DFT results

orthorhombic Y₂Al₃ in Cmcm, orthorhombic by HISS => density of states within about 0.2 eV of the Fermi level 0.630 states/eV per atom
Sc5IrIn4 in P4/mmm, -0.5% biaxial strain in the (001) plane by LDA (VWN) => density of states within about 0.2 eV of the Fermi level 0.892 states/eV per atom
hexagonal Mn₃Ge in P6₃/mmc, hexagonal, under 4 GPa by LDA => density of states within about 0.2 eV of the Fermi level 1.472 states/eV per atom, spin polarisation near the Fermi level 51.25 %, largest spin moment on one atom 1.160 μB; vs measured: Mn3Ge (P63/mmc): ordered moment = 2.2 μB (for Mn, give or take 0.1, at 10 K, by polarised neutron diffraction, on a single crystal)
rhombohedral Pt₃Ni₄ in R3, rhombohedral by PBEsol => density of states within about 0.2 eV of the Fermi level 1.529 states/eV per atom, spin polarisation near the Fermi level -57.15 %, shear modulus (Hill average) 89.81 GPa, Young's modulus (Hill average) 240.3 GPa, elastic constant C11 392.0 GPa, elastic constant C12 188.3 GPa